First-principles data

At the HSE06 level, Cs2InCl5 (#123) (+1% uniaxial deformation along [100]) shows an atomic volume of 37.6 Å³ per atom.
At the HSE06 level, NbWTe5 (#11) shows a density of states N(E) averaged over approximately EF ± 0.4 eV of 0.268 states/eV per atom.
According to MACE-MPA-0 (machine-learned potential), FeRu4In5 (P4/mmm) (at 5 GPa) has an atomic volume of 16.4 Å³ per atom.
According to GGA-PBEsol, V4Co5Bi5 (I-4) has an effective mass of electrons of 1.11 m0.
At the mBEEF level, Ba2SnTe3 (#164) shows an atomic volume of 40.5 Å³ per atom.
According to r2SCAN+SOC, GdCN2F (#63) (fixed LaCN2F cell) has a largest on-site spin moment of 6.711 μ_B and a largest absolute orbital contribution to an atom's magnetic moment of 0.005 μ_B.
According to GGA-PBE, DyCr2Fe10 (#71) has an atomic volume of 12.6 Å³ per atom.
According to GGA-PBEsol, Y2CoCrO6 (R-3) has a crystal density of 6.213 g/cm³, an average nearest-neighbor distance of 1.966 Å, an a-axis length of 5.366 Å, a c of 12.37 Å and an average Y-site bond length (9 nearest neighbors) of 2.484 Å.
According to BEEF-vdW, TbPtBi (F-43m) has an E_form of -0.95 eV atom⁻¹.
According to GGA-PBEsol, Gd2S3-type Y2O3 (Pnma) (remark: doubtful) has a directionally averaged hole effective mass (harmonic mean) of 1.266 m0.
Measurements on unstrained SiO2 (C2/c) find a volume of 11.45 Å³/atom (diffraction). According to r²SCAN, coesite (silicon dioxide) (-2.4% uniaxial deformation along [001]) has an atomic volume of 11.3 Å³ per atom.
At the SG4 level, YLuLa2O6 (#164) shows a calculated VBM–CBM gap of 1.98 eV.
According to TM, SrRh2O6 (#162) (remark: doubtful) has an atomic volume of 13.8 Å³ per atom.
Experiment gives ZnTe (P63mc) a band gap of 2.3 eV (nanostructure, micro-photoluminescence of single nanowires at room temperature). According to LDA, wurtzite zinc telluride has a calculated VBM–CBM gap of 1.12 eV.
According to GGA-PBEsol, SrPbGeSe4 (#40) (sheared by +1.2% between the [100] and [010] axes) has an optical transition energy (median) of 3.779 eV, a total energy per atom referenced to zero strain of 0.158 meV per atom and a shearing stress (τ) of 0.157 GPa.
According to WC, Rb3CrO4 (#121) (remark: doubtful: it includes the strain energy of another functional's geometry) has an E_form of -2.00 eV atom⁻¹.
According to optB86b-vdW, CrFe2Rh (#119) (remark: doubtful) has a density of states N(E) averaged over approximately EF ± 0.2 eV of 1.075 states/eV per atom, an average electron speed at the Fermi level of 2.835 10⁵ m/s, a spin polarisation near the Fermi level of -21.42 % and a largest on-site spin moment of 2.140 μ_B.
At the HSE06+D3 level, As2SO2 (#1) (P1 site ordering, fraction of unlike pairs = 44%) shows an energy relative to the ordered C2 structure of -28.79 meV per atom.
According to SevenNet-l3i5 (machine-learned potential), Cu4IrNiAl6 (#99) has a bulk modulus B of 112 GPa.
In the lab, GeTe (R3m) shows a refractive index of 6 (polycrystal, 298 K, zero-frequency limit, electronic part only). According to r2SCAN+D3(BJ), germanium monotelluride (GeTe) (#51) has a reflectance (589 nm) of 26.56 %, a refractive index n (λ = 589 nm) of 3.070, an absorption index k at 589 nm of 0.393, a refractive index n (λ = 193 nm) of 1.184 and an absorption index k at 193 nm of 2.114.
According to HSE06+D3, C6H16O14 (#2) (at 2 GPa) has a calculated VBM–CBM gap of 7.01 eV.
According to TM, Ti3Cu2In3 (P-62m) (+1.6% biaxial strain in the (0001) plane) has a magnetic moment of 0.07 μ_B/atom.
According to SevenNet-l3i5 (machine-learned potential), Cr2W5 (#12) (-1.2% equibiaxial strain in (010)) has a total energy per atom referenced to zero strain of 2.292 meV per atom and an average in-plane stress (tensile positive) of -2.076 GPa.
According to r2SCAN0, Sr6CSCl6 (P4/mmm) has a calculated direct gap Eg,dir of 0.614 eV.